First-principles data

formula; space group; system; observed; functional; remark; result
WMoSe2Te2; P-6m2; -1% [11-20] uniaxial strain; -; rev-vdW-DF2; -; "cell length c 13.64 angstrom; volumetric mass density 8.434 g cm⁻³; average nearest-neighbour interatomic distance 2.635 angstrom; shortest Te–X distance (X in the first shell) 2.707 angstrom; first-shell Te bond distance (max.) 2.713 angstrom; mean ε_trans 0.192 %"
AuCuSn2; P-3m1; -1.6% biaxial strain in the (10-10) plane; unstrained AuCuSn2 (P-3m1): a = 4.26, c = 5.269 Å (single crystal, X-ray diffraction); PBE; -; "cell length c 5.250 angstrom; volumetric mass density 9.752 g cm⁻³; average nearest-neighbour interatomic distance 2.694 angstrom; shortest Cu–X distance (X in the first shell) 2.625 angstrom; first-shell Cu bond distance (max.) 2.782 angstrom; perpendicular strain ε_⊥ along the (10-10) normal 2.030 %"
Ga2CS; P3m1; +2.4% biaxial strain in the (10-10) plane; -; PBEsol; -; "cell length c 6.282 angstrom; volumetric mass density 4.518 g cm⁻³; perpendicular strain ε_⊥ along the (10-10) normal -1.077 %"
buetschliite (K2CaC2O6); -; +3% [1-100] uniaxial strain; "unstrained K2CaC2O6 (R-3m): a = 5.38, c = 18.12 Å (X-ray diffraction); unstrained K2CaC2O6 (bütschliite, R-3m): density = 2.61 g/cm³ (X-ray density)"; PBEsol; -; "cell length c 17.79 angstrom; volumetric mass density 2.606 g cm⁻³; average nearest-neighbour interatomic distance 1.664 angstrom; shortest O–X distance (X in the first shell) 1.297 angstrom; first-shell O bond distance (max.) 1.298 angstrom; mean ε_trans -0.915 %"
Cs2AgSbI6; P4/mmm; +2.4% biaxial strain parallel to (100); -; PBEsol; -; "cell length c 12.37 angstrom; volumetric mass density 4.794 g cm⁻³; average nearest-neighbour interatomic distance 3.151 angstrom; shortest I–X distance (X in the first shell) 2.914 angstrom; first-shell I bond distance (max.) 3.175 angstrom; perpendicular strain ε_⊥ along the (100) normal -1.237 %"
LaMnRuSi2; I-4m2; +1.5% uniaxial strain along [100]; -; PBEsol; -; "cell length c 10.30 angstrom; volumetric mass density 6.787 g cm⁻³; average nearest-neighbour interatomic distance 2.547 angstrom; shortest Si–X distance (X in the first shell) 2.390 angstrom; first-shell Si bond distance (max.) 2.630 angstrom; mean ε_trans -0.515 %"
Be2Zn3S4Se; R3m; +0.8% [11-20] uniaxial strain; -; PBEsol; -; "cell length c 45.31 angstrom; volumetric mass density 3.925 g cm⁻³; average nearest-neighbour interatomic distance 2.197 angstrom; shortest Be–X distance (X in the first shell) 2.081 angstrom; first-shell Be bond distance (max.) 2.257 angstrom; mean ε_trans -0.212 %"
Hg5Se2Te3; R3m; +1% biaxial strain in the (001) plane; -; PBE; -; "cell length c 55.82 angstrom; volumetric mass density 7.375 g cm⁻³; average nearest-neighbour interatomic distance 2.785 angstrom; shortest Te–X distance (X in the first shell) 2.860 angstrom; first-shell Te bond distance (max.) 2.884 angstrom; perpendicular strain ε_⊥ along the (001) normal -0.729 %"
L10 CuNi; P4/mmm; +3% [100] uniaxial strain; -; PBEsol; -; "cell length c 3.467 angstrom; volumetric mass density 9.324 g cm⁻³; average nearest-neighbour interatomic distance 2.472 angstrom; shortest Cu–X distance (X in the first shell) 2.472 angstrom; first-shell Cu bond distance (max.) 2.540 angstrom; mean ε_trans -1.048 %"
BaSrTiHfO6; I-4; +2% biaxial strain in the (110) plane; -; PBEsol; -; "cell length c 8.232 angstrom; volumetric mass density 6.789 g cm⁻³; average nearest-neighbour interatomic distance 2.136 angstrom; shortest Ti–X distance (X in the first shell) 1.939 angstrom; first-shell Ti bond distance (max.) 2.073 angstrom; perpendicular strain ε_⊥ along the (110) normal -1.203 %"
CdZn3SSe3; R3m; +2% uniaxial strain along [1-100]; -; r2SCAN; -; "cell length c 9.879 angstrom; volumetric mass density 5.102 g cm⁻³; average nearest-neighbour interatomic distance 2.427 angstrom; shortest Zn–X distance (X in the first shell) 2.372 angstrom; first-shell Zn bond distance (max.) 2.481 angstrom; mean ε_trans -0.605 %"
WMoO6; P21; -1.5% [010] uniaxial strain; -; PBEsol; doubtful; "cell length c 7.559 angstrom; shortest W–X distance (X in the first shell) 1.769 angstrom; first-shell W bond distance (max.) 2.135 angstrom"